Q: What does r²SCAN give for Cs2NaLaCl6 in P4/mmm (at 8 GPa)?
A: The mean electron effective mass is 1.10 electron masses.

Q: What does GGA-PBE give for GeP2Se4 in No. 119?
A: The density is 4.957 g/cm³, the mean distance to the nearest neighbour is 2.584 Å, the lattice constant a is 5.320 Å, the lattice constant c is 10.66 Å and the mean distance from the P site to its 6 nearest neighbours is 2.631 Å.

Q: What does PW91 give for W3GeSi5 in Fmm2 (remark: doubtful: the average over energy may be far from the value at the Fermi level itself, and can even change the other way)?
A: The density of states within about 0.2 eV of the Fermi level is 0.095 states/eV per atom.

Task: estimate the LAK result for iron dichloride (FeCl2) in No. 136 (remark: not the ground state).
Answer: computed band gap 0.00 eV

When CuBr (F-43m) is measured, the highest zone-centre phonon is 138 cm⁻¹ (single crystal, 80 K, Raman).
Task: estimate the PET-OMAD-S (machine-learned potential) result for β-copper monobromide (remark: without LO-TO splitting).
Answer: highest zone-center phonon frequency 181 cm⁻¹

Task: estimate the HSE06@PBE result for Sn2Si3O10 in C2 (on the lattice of Ge2Si3O10).
Answer: computed band gap 5.31 eV

Q: What does GGA-PBEsol give for ordered ZnS0.5Se0.5 in No. 115?
A: The static dielectric constant is 9.7.

Experimentally, unstrained HgTe (cubic, F-43m) has a density of 8.09 g/cm³.
Task: estimate the GGA-PBE result for mercury(II) telluride (HgTe) in No. 154 (-1% biaxial strain in the (0001) plane).
Answer: lattice constant a 4.708 Å, lattice constant c 10.48 Å, density 8.127 g/cm³, mean distance to the nearest neighbour 2.743 Å, shortest distance from Hg to its first shell of neighbours 2.743 Å and longest distance from Hg to its first shell of neighbours 2.743 Å

Q: What does GGA-PBEsol give for Pb2SnS2Te in Immm (-4.5% biaxial strain in the (001) plane, other dimensions held)?
A: The mean distance to the nearest neighbour is 2.852 Å, the shortest distance from Sn to its first shell of neighbours is 2.808 Å and the longest distance from Sn to its first shell of neighbours is 2.888 Å.

Q: What does optB88-vdW give for Sr2TiNbO6 in No. 123?
A: The volume is 12.8 Å³ per atom.

Task: estimate the SCAN result for orthorhombic cupric selenide.
Answer: density of states within about 0.4 eV of the Fermi level 0.347 states/eV per atom

Q: What does MACE-MPA-0 (machine-learned potential) give for ZrHf4N5 in R-3m?
A: The shear modulus (Hill average) is 128.5 GPa, the Young's modulus (Hill average) is 332.9 GPa, the elastic constant C11 is 438.7 GPa, the elastic constant C12 is 181.2 GPa, the elastic constant C13 is 199.7 GPa and the elastic constant C33 is 404.8 GPa.

Q: What does PET-OMat-S+D3(BJ) (machine-learned potential) give for In2AlGaSb3As in No. 38 (remark: without LO-TO splitting)?
A: The highest zone-center phonon frequency is 300 cm⁻¹.

Task: estimate the GGA-PBEsol result for Ti5CN4 in No. 12 (-3% biaxial strain in the (001) plane, other dimensions held).
Answer: density of states within about 0.2 eV of the Fermi level 0.331 states/eV per atom, energy relative to the unstrained cell 42.83 meV/atom and mean in-plane stress, positive in tension -25.93 GPa

Q: What does MACE-MPA-0 (machine-learned potential) give for Cd4SnSiO8 in No. 82?
A: The volume is 15.3 Å³ per atom.

Task: estimate the GGA-PBEsol result for CoCuAl in No. 74.
Answer: density of states within about 0.2 eV of the Fermi level 0.609 states/eV per atom, spin polarisation near the Fermi level -30.45 % and largest spin moment on one atom 0.935 μB

Q: What does GGA-PBEsol give for magnesium ditelluride (MgTe2) in No. 166?
A: The computed band gap is 0.00 eV.

Task: estimate the SevenNet-l3i5 (machine-learned potential) result for BiInGa2O6 in R-3 (R-3 order with 100% unlike pairs).
Answer: bulk modulus 148 GPa

Q: What does r2SCAN+rVV10 give for B20 nickel monosilicide in No. 198?
A: The density of states within about 0.2 eV of the Fermi level is 0.322 states/eV per atom.

Task: estimate the r²SCAN result for ZrSiC2 in No. 186.
Answer: hole mass (harmonic mean over directions) 0.713 m_e

Q: What does GGA-PBE give for LaFeSe3 in R3m?
A: The formation energy is -0.89 eV per atom.

Task: estimate the GGA-PBE result for RbCuMnS2 in I-4m2 (-1.5% biaxial strain in the (001) plane) (remark: doubtful).
Answer: hole mass (harmonic mean over directions) 0.661 m_e

Q: What does HSE03 give for Sb2Se2Te in No. 166?
A: The computed band gap is 0.43 eV.

Task: estimate the GGA-PBEsol result for CsGaF4 in No. 119 (remark: doubtful).
Answer: lowest optical phonon at the zone centre (negative if imaginary) -52.62 cm⁻¹

Q: What does LDA+U give for MnNiF4 in Cmmm (remark: not the ground state; doubtful)?
A: The hole mass (harmonic mean over directions) is 1.990 m_e.

Q: What does PBE+D3(BJ) give for W3SnS8 in Imm2?
A: The density is 6.846 g/cm³, the mean distance to the nearest neighbour is 2.428 Å, the lattice constant a is 3.233 Å, the lattice constant b is 23.95 Å, the lattice constant c is 5.807 Å and the mean distance from the W site to its 6 nearest neighbours is 2.428 Å.

Task: estimate the GGA-PBEsol result for SrCd4S5 in No. 166.
Answer: lattice constant a 3.921 Å, lattice constant c 47.26 Å, density 5.524 g/cm³, mean distance to the nearest neighbour 2.737 Å, shortest distance from S to its first shell of neighbours 2.706 Å and longest distance from S to its first shell of neighbours 2.904 Å

As measured, MgGa2O4 (Fd-3m) has a refractive index of 2 (spinel, single crystal, at 300 nm, ellipsometry).
Q: What does GGA-PBEsol give for normal spinel magnesium gallium oxide?
A: The lowest optical phonon at the zone centre (negative if imaginary) is 132.6 cm⁻¹, the mean electronic relative permittivity is 3.678, the long-wavelength refractive index (mean over directions) is 1.918 and the birefringence (extraordinary less ordinary index) is 0.000.

Task: estimate the HSE06@PBE result for dipotassium diselenide (KSe) in No. 189.
Answer: computed smallest direct gap 2.254 eV

Task: estimate the GGA-PBEsol result for ordered Sn0.25Ge0.125Si0.625 in No. 8.
Answer: volume 23.5 Å³ per atom

Task: estimate the PET-OMat-S (machine-learned potential) result for AuYTe2 in P3m1 (remark: doubtful: it relaxed to a cell whose proportions differ from the given one's by over 8%; without LO-TO splitting).
Answer: highest zone-center phonon frequency 221 cm⁻¹

Task: estimate the PET-OMat-S (machine-learned potential) result for ordered Sn0.6Si0.4 in No. 160.
Answer: volume 29.6 Å³ per atom